Simulation summary

1. NaCdInCl$_{6}$ in P312: DFT (PBEsol) computed min. direct gap 3.441 eV
2. Cs2ZnClI3 in Immm, on the lattice of Cs2CdClI3: HSE06 hybrid DFT computed min. direct gap 3.048 eV, hole effective mass (harmonic mean over directions) 3.706 m0
3. C$_{5}$H$_{5}$NO$_{3}$ in Pnma, at a pressure of 2 GPa: r²SCAN+D3(BJ) computed min. direct gap 3.962 eV
4. C10H18Br2Sb4Te2Sn in P-1: HSE06+D3(BJ) computed min. direct gap 1.670 eV
5. K2CdCl2Br2 in I4/mmm: DD-RSH-CAM computed min. direct gap 5.885 eV
6. In$_{2}$SeS in P$\bar{6}$m2, +2% (0001) biaxial strain: B3LYP computed min. direct gap 1.214 eV
7. SnO2 in P6222: DFT (PBEsol) computed min. direct gap 2.024 eV; vs experiment: SnO2 (P42/mnm): band gap = 3.6 eV (n-type)
8. LiAlSe2 in I-42d, -1.6% uniaxial strain along [100]: r2SCAN meta-GGA computed min. direct gap 3.549 eV; vs experiment: unstrained LiAlSe2 (Pna21): band gap = 3.6 eV (powder, optical band gap)
9. hexachlorobenzene (C$_{6}$Cl$_{6}$), +1% (100) biaxial strain, out-of-plane dimension fixed: r²SCAN+D3(BJ)-ATM computed min. direct gap 3.638 eV
10. CdTeMoO$_{6}$ in P$\bar{4}$2$_{1}$m, uniaxial [110] strain of +1%: r²SCAN+rVV10 computed min. direct gap 3.540 eV; vs experiment: unstrained CdTeMoO6 (tetragonal, P-421m): band gap = 3.59 eV
11. ScZrTaO$_{6}$ in P4$_{2}$nm, at a pressure of 5 GPa: DD-RSH-CAM computed min. direct gap 6.065 eV
12. chalcopyrite AgAlS$_{2}$, sheared by +4.5% between the [110] and [001] axes: r2SCAN meta-GGA computed min. direct gap 2.500 eV; vs experiment: unstrained AgAlS2 (chalcopyrite, I-42d): band gap = 3.13 eV
13. CdMgSe$_{2}$ in P3m1: HSE06@PBE computed min. direct gap 2.089 eV
14. HgZn$_{4}$Se$_{2}$Te$_{3}$ in R3m: HSE06 hybrid DFT computed min. direct gap 0.642 eV
15. In$_{2}$F$_{3}$ in C2/m, +1.5% (001) biaxial strain, out-of-plane dimension fixed: HSE06 hybrid DFT computed min. direct gap 2.991 eV, total energy per atom referenced to zero strain 1.594 meV per atom, direction-averaged in-plane stress σ$_{ip}$ (positive for tension) 1.221 GPa
16. MgHg2Be2Te5 in R3m: r²SCAN-L computed min. direct gap 0.850 eV
17. PbCO$_{3}$ in Pmmn: rev-vdW-DF2 computed min. direct gap 3.590 eV; vs experiment: PbCO3 (Pnma): band gap = 4.4 eV
18. Sr$_{2}$GeO$_{4}$ in Ama2: r2SCAN meta-GGA computed min. direct gap 3.901 eV
19. RbKPb$_{2}$Bi$_{2}$ in P3m1: HSE06 hybrid DFT computed min. direct gap 0.541 eV, hole effective mass (harmonic mean over directions) 0.239 m0
20. HgCd$_{3}$Se$_{3}$Te in P3m1, at the lattice parameters of HgZn$_{3}$Se$_{3}$Te: TASK computed min. direct gap 0.987 eV
21. Sr$_{3}$SiSe in Imma: vdW-DF-C09 computed min. direct gap 0.505 eV
22. BaSrCa$_{4}$P$_{2}$Sb$_{2}$ in I4mm: DD-RSH-CAM computed min. direct gap 2.422 eV
23. GeH$_{2}$F$_{2}$ in C2/m: r²SCANh+SOC computed min. direct gap 4.756 eV
24. Kr in Im-3m: HISS computed min. direct gap 9.274 eV; vs experiment: Kr (solid, Fm-3m): band gap = 11.61 eV